Computed values

* NiFe (R-3m), (10-10) surface, 5.8 Å film: DFT-LDA net moment 1.74 μB per atom
* orthorhombic LiMgVO4 (Cmcm, #63), Zn dopant on a Li site, 1 in 4: DFT (PBEsol) substitution energy 2.89 eV
* spinel MgRh2O4, Au dopant on a Mg site, 1 in 8: DFT (PBEsol) (remark: doubtful: it includes the strain energy of another functional's geometry) substitution energy 5.99 eV
* tetragonal HfTiN2 (P4/mmm, #123), neutral Ti vacancy, 32-atom cell: DFT-LDA mean outward shift of the defect site's first shell of neighbours 0.092 Å, largest shift of a host atom 0.093 Å
* MnO, (110) film, about 9 Å thick, with Fe for the outermost Mn: DFT (PBE) net moment 2.10 μB per atom
* monoclinic AuGaO3 (Cc, #9): PBE+D3(BJ) (remark: doubtful: it includes the strain energy of another functional's geometry) energy of formation -0.81 eV per atom
* Ca3PI3 (Pm-3m), neutral I vacancy, 28-atom cell, from the pure elements: DFT (r2SCAN) (remark: doubtful: it includes the strain energy of another functional's geometry) defect formation energy 3.76 eV
* zinc-blende SiGe, (110) surface, 9.8 Å film, hydrogen-capped: r2SCAN+rVV10 (remark: doubtful: it includes the strain energy of another functional's geometry) surface energy relative to the bulk and H2 molecules 0.351 J/m²
* trigonal NbSi2 (niobium disilicide) (P3212, #153), neutral Nb vacancy, 27-atom cell: DFT (r2SCAN) density of states within about 0.4 eV of the Fermi level 0.311 states/eV per atom
* monoclinic HfZrO4 (HZO) (P21, #4): DFT (PBEsol) energy of formation -3.54 eV per atom
* monoclinic TiTa2W3 (P2/m, #10), (100) surface, 8.4 Å film: DFT (PBE) mean distance to the nearest neighbour 2.648 Å, distance between the film's outermost nuclei 7.084 Å, shortest distance between two atoms 2.473 Å
* trigonal WMoSTe3 (P3m1, #156), neutral Mo antisite on the S site, 24-atom cell: DFT (PBE) net spin moment of the cell 0.064 μB, largest spin moment on one atom 0.045 μB
* triclinic VNbO5 (P1, #1): HSE03 theoretical band gap 2.91 eV
* cubic Co (cobalt) (Fm-3m, #225), (111) surface, 8.0 Å film: MACE-MPA-0 (machine-learned potential) surface energy 2.27 J/m² [measured: Co (Fm-3m): mean surface energy = 2.282 J/m² (high temperature, near melting point)]
* tetragonal CuSnO2 (P4/nmm, #129): DFT (PBEsol) lattice constant a 3.801 Å, lattice constant c 8.768 Å, density 5.618 g/cm³, mean distance to the nearest neighbour 2.089 Å, shortest distance between two atoms 1.951 Å
* rhombohedral MgZnO2 (R-3m, #166), (11-20) surface, 7.5 Å film: r2SCAN+D3(BJ)-ATM surface energy 2.30 J/m²
* hexagonal HfC (hafnium carbide) (P63mc, #186), neutral C vacancy (site 2 of 2), 32-atom cell: DFT (PBEsol) (remark: doubtful: the moment doesn't fit the electron count, so bands are partly filled on this k-mesh) net spin moment of the cell 0.595 μB, largest spin moment on one atom 0.038 μB
* CaFe2P2 (I4/mmm), (100) surface, 7.6 Å film: DFT (PBEsol) work function 4.13 eV
* CdHgZnS3 (Imm2): PET-OMAD-S+D3(BJ) (machine-learned potential) bulk modulus 70 GPa
* orthorhombic W3MoS4Se4 (Pmm2, #25), neutral Se vacancy (next to 1 Mo and 2 W), 24-atom cell: hybrid DFT (HSE06) (remark: doubtful: the step to a band edge, which was taken from another method's bands, may not hold here) theoretical widest gap near the Fermi level 1.135 eV, theoretical gap between filled and empty levels 1.135 eV
* ZrGeSb (P4/nmm), (100) surface, 9.5 Å film: WC work function 4.12 eV
* hexagonal RbMnBr3 (rubidium manganese bromide) (P63/mmc, #194): DFT (PBE) largest spin moment on one atom 4.303 μB [measured: ordered moment = 3.6 μB (CsNiCl3 type, for Mn, extrapolated to 0 K, neutron diffraction)]
* cubic Ba2YNbO6 (BYNO) (Fm-3m, #225): DFT (r2SCAN) lattice constant a 8.460 Å, density 6.060 g/cm³, mean distance to the nearest neighbour 2.219 Å, shortest distance between two atoms 1.995 Å [measured: a = 8.432 Å (diffraction), density = 6.11 g/cm³]
* Ba2P (R-3m), (10-11) surface, 15.6 Å film: MS2 (remark: doubtful: it includes the strain energy of another functional's geometry) surface energy 0.40 J/m²
* rhombohedral MgSnN2 (magnesium tin nitride) (R3m, #160), (11-20) surface, 5.1 Å film: hybrid DFT (HSE06) electron affinity 4.60 eV
* monoclinic LiVO3 (lithium metavanadate) (C2/c, #15): DFT (PBE) energy of formation -2.36 eV per atom
* VNiSi (F-43m), (110) surface, 9.6 Å film: AM05 (remark: doubtful) density of states within about 0.2 eV of the Fermi level 0.765 states/eV per atom
* orthorhombic Li2CuO2 (lithium cuprate) (Immm, #71): DFT (PBE) volume 10.1 Å³ per atom [measured: volume = 9.85 Å³/atom (diffraction)]
* rhombohedral CoAl3 (R-3m, #166): EAM (force field) lowest optical phonon at the zone centre (negative if imaginary) 114.4 cm⁻¹
* rhombohedral TiTaRu4Al2 (R-3m, #166): DFT (PBEsol) volume 14.0 Å³ per atom
* hexagonal NbSiC2 (P63mc, #186), (10-10) surface, 8.3 Å film: DFT (PBEsol) work function 4.77 eV
* GeSi2N4 (P21/m), neutral Si vacancy (site 2 of 2), 28-atom cell, from the pure elements: SCAN (remark: doubtful: it includes the strain energy of another functional's geometry) defect formation energy 11.79 eV